Simulation summary

Within PET-OMAD-S+D3(BJ) (machine-learned potential), a 2D slab of hexagonal As₂Si₃O₉ (space group P6₃/m) (2-layer) is found to have a cleavage energy Ecl of 0.65 J/m^2. Within r²SCAN, the (0001) surface of α-Zr (space group P63/mmc) (10.2 Å film) is found to have a mean density of states in a window of roughly ±0.2 eV centred on EF of 1.436 states/eV per atom. A 2D slab of rhombohedral BaSnPCl (space group R3m) (2-layer) was studied in optB88-vdW (remark: doubtful), where its ionization potential (IP) equals 3.76 eV. Within PBEsol, a thin (110)-oriented layer of Rh (≈13 Å thick, Rh → Ni substitution at the outermost Rh sites) is found to have a calculated Eg of 0.00 eV. Within PBEsol, an Au_{Ir} center (site 1 of 2) in orthorhombic Ir₃Co₅ intermetallic (space group Fmm2) (doped with 16.7% Au, biaxially strained by -3.6% in the (100) plane ({11-20} in parent hexagonal indices)) is found to have a cell length a of 5.450 Å, a b of 7.999 Å, a c lattice constant of 8.534 Å, an average distance from the impurity site to the 12 nearest atoms of 2.582 Å and an atomic volume change ΔΩ/Ω0 of 1.584 %. Within LAK, the (11-20) surface of wurtzite AlSb (space group P63mc) (4.4 Å film) (remark: doubtful: it includes the strain energy of another functional's geometry) is found to have a γ_surf of 0.53 J/m^2. orthorhombic lanthanum titanium silicide LaTiSi₂ (space group Pmc2₁) was studied in PET-MAD-S 1.6 (machine-learned potential) (remark: without LO-TO splitting), where its highest phonon wavenumber at q = 0 (without LO–TO splitting) equals 392 cm⁻¹. A Zr_{Ti} center (site 2 of 3) in monoclinic ordered TiGe₀.₂₅Si₁.₇₅ (space group C2) (sublattice concentration 1/8) was studied in PBE, where its mean density of states in a window of roughly ±0.4 eV centred on EF equals 0.363 states/eV per atom. Within MACE-MPA-0 (machine-learned potential), tetragonal lanthanum iridium nickel arsenide LaIrNiAs₂ (space group P4/nmm) is found to have a mean atomic volume of 18.4 Å3/atom. Within PET-MAD-S 1.6 (machine-learned potential), orthorhombic niobium carbide Nb₂C (space group Pnma) is found to have a mean atomic volume of 14.1 Å3/atom. Within PBEsol, the (110) surface of B2 MgLi (space group Pm-3m) (19.4 Å film) is found to have a mean density of states in a window of roughly ±0.2 eV centred on EF of 0.488 states/eV per atom. Within LDA, a 2D slab of Td-WTe₂ (3-layer) (remark: doubtful: the result may have an error that comes from the set-up or the analysis) is found to have a work function φ of 4.66 eV. Measurements on WTe2 (Pmn21) find a work function of 4.9 eV ((001) face, laser ARPES). Within r²SCAN, a 2D slab of ordered SnS₀.₂₅Se₁.₇₅ (remark: doubtful) is found to have an E_vac − E_CBM of 5.36 eV. Within PBE, Se substituting for As in marcasite-type RuAs2 (space group Pnnm) (1 in 16) (remark: doubtful) is found to have a calculated largest gap near EF of 0.443 eV and a calculated HOMO-LUMO energy gap ΔEHL of 0.000 eV. As measured, undoped RuAs2 (Pnnm) has a band gap of 0.69 eV (powder, temperature-dependent resistivity). Within PBEsol, the (1 0 0) face of tetragonal ordered ZnSe₀.₈Te₀.₂ (space group I4̄m2) (4.1 Å thick) is found to have a γ_surf of 0.32 J/m^2. Within PBE, the (112̄0) face of trigonal SnGe₂SeTe₂ (space group P3m1) (6.3 Å thick) is found to have an E_vac − E_CBM of 4.24 eV. Within PW91, a Ca_{La} center in NaCl-type LaAs (12.5% Ca-doped) is found to have a mean density of states in a window of roughly ±0.4 eV centred on EF of 0.326 states/eV per atom. Within r²SCAN, rhombohedral ordered ZnS₀.₅Se₀.₅ (space group R3m) is found to have a calculated minimum direct band gap of 1.909 eV. Within PBEsol, Cd2AsCl (space group P3m1) is found to have a mean atomic volume of 28.7 Å3/atom. The (111) surface of Na2Te (space group Fm-3m) (16.4 Å film) was studied in PBE0@PBE, where its ionization potential (IP) equals 5.03 eV. Within MACE-MPA-0 (machine-learned potential), the (1 0 0) face of orthorhombic AuCuSn₈ intermetallic (space group C222) (6.7 Å thick) is found to have a γ_surf of 0.39 J/m^2. Within PBEsol, the (112̄0) face of rhombohedral YLuAsBi (space group R3m) (6.3 Å thick) (remark: doubtful: it includes the strain energy of another functional's geometry) is found to have a γ_surf of 1.27 J/m^2. Na3AuS2 (space group R-3c) was studied in PBEsol, where its cell length a equals 7.616 Å and its c lattice constant equals 16.56 Å. In experiments on it, a = 7.623, c = 16.672 Å (diffraction). A Ge_{Si} center (site 2 of 4) in monoclinic titanium iridium silicide Ti₃IrSi₄ (space group Pm) (25% Ge-doped) was studied in PBE (remark: doubtful: the average over energy may be far from the value at the Fermi level itself, and can even change the other way), where its mean density of states in a window of roughly ±0.4 eV centred on EF equals 0.552 states/eV per atom. Within PW91, orthorhombic TiNbSiGe (space group Pmmn) is found to have a mean density of states in a window of roughly ±0.4 eV centred on EF of 0.520 states/eV per atom. A thin (101̄0)-oriented layer of copper nickel telluride CuNiTe₂ (with a thickness of about 7 Å) was studied in PBE, where its cell length a equals 4.136 Å, its b equals 5.324 Å, its mean nearest-neighbor separation equals 2.588 Å and its vertical height h between the lowest and highest atoms equals 5.855 Å. Within PET-OMat-S (machine-learned potential), the (0 1 0) face of β-NiAs₂ (5.8 Å thick) is found to have a γ_surf of 0.89 J/m^2. A sheet of Cd2SbPO6 was studied in PBEsol (remark: doubtful: the cell and its end members may not have kept one structure), where its E_mix (reference: CdPO₃ and CdSbO₃ sheets of the same type) equals 20.90 meV atom⁻¹. The (0 1 0) face of monoclinic cobalt silver arsenide CoAgAs₄ (space group P2₁/c) (9.0 Å thick) was studied in PBE, where its mean nearest-neighbor separation equals 2.351 Å, its z_max − z_min of the slab's atomic positions equals 7.405 Å and its shortest interatomic contact equals 2.302 Å. A sheet of Nb2W2S4TeSe3 was studied in PBEsol, where its formation energy per atom equals -0.78 eV atom⁻¹. Within RPBE, tetragonal cerium palladium silicide CePd₂Si₂ (space group I4/mmm) ((001) biaxial strain, ε∥ = -1.6%) is found to have a mean density of states in a window of roughly ±0.4 eV centred on EF of 1.571 states/eV per atom. A Cl_{Se} center in trigonal ordered MoS₁.₅Se₀.₅ (space group P3̄m1) (sublattice concentration 1/6) was studied in LDA (remark: doubtful), where its total magnetic moment per cell equals 0.001 Bohr magnetons and its maximum site-projected spin moment equals 0.000 Bohr magnetons.